AlBiO6W (P3) by r2SCAN => formation energy -2.3 eV/atom
Ag4PbMg2SnS8 (P-4), neutral Ag vacancy, Ag-rich by r2SCAN+rVV10 => formation energy 1.2 eV
silver chloride (P63/mmc) by r2SCAN+rVV10 => calculated band gap 1.7 eV [experiment: AgCl (phase not stated): band gap = 3.2 eV (50 K)]
Bi3IrO6 (110) surface (Ia-3) by r2SCAN (remark: perhaps lowered by a distortion) => surface energy 0.2 J/m2
InMg2Pd2 (P4/mbm) by r2SCAN => formation energy -0.6 eV/atom
LiNb6Sb4Te10 (I-43m) by r2SCAN => volume 23 Å³/atom
lithium bromide (F-43m) by r2SCAN+rVV10 => bulk modulus 22 GPa [experiment: LiBr (rocksalt, Fm-3m): bulk modulus = 23.8 GPa (293 K)]
MoRu2 (P63/mmc) by r2SCAN => formation energy 0.1 eV/atom
Te7Zr3 (Pmmn) by r2SCAN+rVV10 => density 6.13 g/cm³, energy above competing phases 34 meV/atom, cohesive energy 4.48 eV/atom, states at Fermi level 0.04 per eV per atom
Ba5LaO18Ta4Zn2 (P3) by r2SCAN (remark: the magnetic order is undecided) => magnetic moment 0.0 μB/atom
C3SnZr4 (P63/mmc) by r2SCAN => density 6.92 g/cm³, energy above competing phases -1 meV/atom, cohesive energy 7.07 eV/atom, states at Fermi level 0.29 per eV per atom
cubic pyrochlore cadmium pyroniobate by r2SCAN => volume 13 Å³/atom [experiment: volume = 12.67 Å³/atom (diffraction)]